Simulation summary

ZrCoNiIn (No. 216) / r2SCAN meta-GGA / L* (CIELAB colour): 74 / CIE a*: 13 / CIELAB b*: 7 / CIELAB chroma: 15
CdBeSe₂ (No. 115) / r2SCAN meta-GGA / EFG tensor eigenvalue Vzz for Cd: -7.19 ×10²¹ V/m² / electric field gradient asymmetry η at the cadmium nucleus: 0.00 / EFG tensor eigenvalue Vzz for Be: 0.149 ×10²¹ V/m² / electric field gradient asymmetry η at the beryllium nucleus: 0.00 / unsigned quadrupole coupling constant (QCC) of Be: 0.190 MHz / highest pure quadrupole resonance frequency of beryllium: 0.095 MHz
Rb2Np3RuO12 (P-1) / r²SCAN+U / volume per atom: 17.5 Å3/atom
Zn₂AlAsO₆ (No. 15) / r2SCAN meta-GGA / convex hull distance ΔE_hull: 41 meV per atom / cohesive energy: 4.61 eV/atom / ρ: 5.39 g cm⁻³
Ca2PtZn5 (Cmcm) / r2SCAN meta-GGA / average QTAIM atomic volume of Ca: 13.9 Å3 / average QTAIM atomic volume of Pt: 32.5 Å3 / average QTAIM atomic volume of Zn: 18.6 Å3
CrNb2S6 (C2/m) / r²SCAN+rVV10 / (ρλ)_max (worst transport axis): 185 ×10⁻¹⁶ Ω m² / spin polarization of the current: -48 %
Ge(N₂H₆)F₆·H₂O (No. 62) / r²SCAN+rVV10 / ΔE(VB1–VB2): 0.00 eV
V(BF₄)F (No. 15) / r²SCAN+U / avg. Bader charge (V): 1.66 e / avg. Bader charge (B): 2.53 e / avg. Bader charge (F): -0.84 e
MoPd₂Si₃ (No. 26) / r2SCAN meta-GGA / EFG tensor eigenvalue Vzz for Mo: -2.37 ×10²¹ V/m² / electric field gradient asymmetry η at the molybdenum nucleus: 0.01 / unsigned quadrupole coupling constant (QCC) of Mo: 1.26 MHz / highest pure quadrupole resonance frequency of molybdenum: 0.377 MHz
Zr5Ir6In (Immm) / r2SCAN meta-GGA / L* (CIELAB colour): 78 / CIE a*: 1 / CIELAB b*: 5 / CIELAB chroma: 5
DyHo2YN4 (P2/m) / r2SCAN meta-GGA / me*: 0.20 m₀
C12H12Cl2N2O4S (P-1) / r²SCAN+rVV10 / N 2p electron count per atom (filled states): 4.0 / mean energy of the filled nitrogen 2p states measured from the valence band edge: -7.35 eV / S 3p electron count per atom (filled states): 1.2 / mean energy of the filled sulfur 3p states measured from the valence band edge: -5.71 eV / Cl 3p electron count per atom (filled states): 5.0 / mean energy of the filled chlorine 3p states measured from the valence band edge: -3.17 eV
KTlSiTe₂S (No. 12) / r²SCAN+rVV10 / convex hull distance ΔE_hull: 10 meV per atom / cohesive energy: 3.39 eV/atom / ρ: 4.76 g cm⁻³ / energy of formation including the spin-orbit interaction: -0.675 eV/atom
MoPd₃ (No. 139) / r2SCAN meta-GGA / average QTAIM atomic volume of Mo: 13.6 Å3 / average QTAIM atomic volume of Pd: 15.2 Å3
YRhAs (No. 189) / r2SCAN meta-GGA / imaginary dielectric function ε2 (interband only) at 3 eV: 16 / imaginary dielectric function ε2 (interband only) at 5 eV: 8.6
C₆H₆N₂O₄ (No. 7) / HSE06 hybrid DFT / theoretical minimum direct energy gap: 4.82 eV / theoretical band gap including spin-orbit coupling: 4.74 eV
Fe₅B₂P (No. 140) / r2SCAN meta-GGA / volume per atom: 9.7 Å3/atom; vs experiment: volume = 9.70 Å³/atom (diffraction)
UC₁₀O₂N₂H₁₀Cl₄ (No. 2) / r²SCAN+rVV10 / avg. Bader charge (N): -1.35 e / avg. Bader charge (H): 0.23 e / avg. Bader charge (U): 2.88 e / avg. Bader charge (C): 0.21 e / avg. Bader charge (O): -0.92 e / avg. Bader charge (Cl): -0.68 e
NiIr (Cm) / r2SCAN meta-GGA / magnetic moment: 0.58 μ_B/atom
CsTlMnCl₄ (No. 11) / r²SCAN+U+rVV10 / E_f: -1.69 eV/atom
C₁₀H₈CuN₂O₆V₂ (No. 2) / r²SCAN+rVV10 / C44: 9.2 GPa / C55: 24.8 GPa / C66: 12.2 GPa / C14: 1.8 GPa / C15: 7.8 GPa / C16: 8.2 GPa
C₂H₅N₃NaO₄PS (No. 2) / r²SCAN+rVV10 / in-plane electron effective mass: 3.6 m₀ / electron DOS mass mde: 6.8 m₀ / effective density of states in the conduction band at 300 K: 4.4e+20 cm^-3 / energy separation to the next conduction band: 0.28 eV / hole effective mass mp*: 33 m₀ / effective hole mass in the layer plane: 26 m₀
La₂Au₆Sn (No. 164) / r2SCAN meta-GGA / G: 18.8 GPa / elastic modulus: 52.8 GPa / lateral contraction ratio ν: 0.41 / ρ: 12.9 g cm⁻³ / bulk modulus under hydrostatic loading: 93.8 GPa / Ranganathan–Ostoja-Starzewski anisotropy index: 3.4
Ba2IrAgZn6 (Fm-3m) / r2SCAN meta-GGA / L* (CIELAB colour): 72 / CIE a*: 3 / CIELAB b*: -10 / CIELAB chroma: 10
Li₂Mg₂NiPtIn₂ (No. 115) / r2SCAN meta-GGA / unsigned quadrupole coupling constant (QCC) of In: 23.2 MHz / highest pure quadrupole resonance frequency of indium: 3.57 MHz
Cu₂GeSe₂S (No. 36) / r2SCAN meta-GGA / b-axis hole mass mh,b: 1.1 m₀ / c-axis hole effective mass: 1.2 m₀ / m*h,a: 1.8 m₀
CsIn(HPO₄)₂ (No. 2) / r2SCAN meta-GGA / H 1s electron count per atom (filled states): 0.4 / mean energy of the filled hydrogen 1s states measured from the valence band edge: -7.50 eV / P 3p electron count per atom (filled states): 1.1 / mean energy of the filled phosphorus 3p states measured from the valence band edge: -4.96 eV / O 2p electron count per atom (filled states): 5.0 / mean energy of the filled oxygen 2p states measured from the valence band edge: -2.69 eV
NaTlHfF6 (P-31c) / r2SCAN meta-GGA / convex hull distance ΔE_hull: 36 meV per atom / cohesive energy: 5.03 eV/atom / ρ: 5.12 g cm⁻³ / energy of formation including the spin-orbit interaction: -3.359 eV/atom
Rb₂Sc₂PaS₆ (No. 12) / r²SCAN+rVV10 / distance between the nearest scandium and sulfur atoms: 2.61 Å / distance between the nearest protactinium and sulfur atoms: 2.72 Å / distance between the nearest rubidium and sulfur atoms: 3.27 Å
AuAlS₂ (No. 166) / HSE06 hybrid DFT / theoretical minimum direct energy gap: 3.04 eV / theoretical band gap including spin-orbit coupling: 2.41 eV / theoretical min. direct gap (incl. SOC): 2.83 eV
SbPS4 (P-1) / HSE06 hybrid DFT / theoretical band gap: 2.75 eV
Sc2RhPtGa4 (Amm2) / r2SCAN meta-GGA / Sc 3d electron count per atom (filled states): 1.8 / EF-referenced center of mass of the occupied Sc 3d partial DOS: -2.08 eV / Rh 4d electron count per atom (filled states): 8.4 / EF-referenced center of mass of the occupied Rh 4d partial DOS: -2.60 eV / Pt 5d electron count per atom (filled states): 8.9 / EF-referenced center of mass of the occupied Pt 5d partial DOS: -3.95 eV